How well do first-principles methods describe C4H10I3NZr (P-1)?

Volume: measured: 15.13 Å³/atom (223 K, diffraction) | calculated: r2SCAN+rVV10 14.6 Å³/atom